Task: estimate the hybrid DFT (HSE06) result for triclinic C10H18O4Sn2 in P-1, no. 2.
Answer: calculated band gap 4.46 eV

Q: What does hybrid DFT (HSE06) give for monoclinic AuSb2S2 in P2_1/m, no. 11?
A: The calculated band gap with spin-orbit coupling is 0.00 eV.

Q: What does DFT (r2SCAN) give for K2LiBO3 in C2?
A: The bulk modulus is 49 GPa.

Task: estimate the DFT (r2SCAN) result for orthorhombic In2HfO5 in Pnma, no. 62.
Answer: calculated band gap 2.20 eV

Q: What does DFT (r2SCAN) give for tetragonal ScRh4Al3 in P4/mmm, no. 123?
A: The plasma frequency is 4.06 eV, the rms Fermi velocity is 6.33 ×10⁵ m/s, the resistivity times mean free path is 20.4 ×10⁻¹⁶ Ω m², the lowest plasma frequency is 3.88 eV, the highest plasma frequency is 4.14 eV and the resistivity times mean free path along best axis is 18.8 ×10⁻¹⁶ Ω m².

Q: What does r2SCAN+U shifted to the HSE06 gap give for monoclinic CaCrO(AsO4) in C2/c, no. 15?
A: The refractive index at long wavelengths is 1.90, the electronic permittivity is 3.60, the refractive index at 589 nm is 1.94, the birefringence at long wavelengths is 0.145, the birefringence at 589 nm is 0.159 and the Abbe number is 32.

Q: What does DFT (r2SCAN) give for orthorhombic Sr4InGe3 in Pmm2, no. 25?
A: The shear modulus is 29.0 GPa, the Young's modulus is 69.7 GPa, the Poisson ratio is 0.20, the density is 4.62 g/cm³, the hydrostatic bulk modulus is 38.9 GPa and the universal anisotropy index is 0.13.

Task: estimate the r2SCAN+rVV10 result for monoclinic Bi2Se3 in P2_1/m, no. 11.
Answer: shear modulus 16.4 GPa, Young's modulus 40.9 GPa, Poisson ratio 0.25, density 7.12 g/cm³, hydrostatic bulk modulus 24.4 GPa and universal anisotropy index 1.2
As measured, Bi2Se3 (R-3m) has a density of 7.51 g/cm³ (298 K) and a bulk modulus of 32.9 GPa (powder, equation-of-state fit). As measured, Bi2Se3 (rhombohedral, R-3m) has a Young's modulus of 58.6 GPa (298 K, 360 nm polycrystalline (001)-oriented film on sapphire, nanoindentation).

Task: estimate the DFT (r2SCAN) result for tetragonal NiRh3Ga2 in P4/mmm, no. 123.
Answer: volume 13.2 Å³/atom

Task: estimate the hybrid DFT (HSE06) result for tetragonal Ag2MgSiSe4 in I-42m, no. 121.
Answer: calculated band gap 1.83 eV

Q: What does DFT (r2SCAN) give for RaTcH9 in P63/mmc?
A: The hole mass (in the ab plane) is 1.6 m_e and the hole mass (along c) is 1.1 m_e.

Task: estimate the hybrid DFT (HSE06) result for orthorhombic PaON in Pnma, no. 62.
Answer: calculated least direct gap 3.39 eV, calculated band gap with spin-orbit coupling 3.13 eV and calculated least direct gap with spin-orbit coupling 3.34 eV